First-principles data

Formula & Case & Theory & Remark & Ionization energy [eV] & experiment \\
\hline
GaSb & (110)-cut slab, roughly 11 Å in thickness, outermost Sb sites occupied by Bi & PBE+D3(BJ) & - & 4.09 & - \\
3R-WS$_{2}$ & free-standing 2D crystal, 3 layers thick & LDA & doubtful & 5.24 & WS2 (R3m): ionisation energy 5.74 eV (film, 1 layer) \\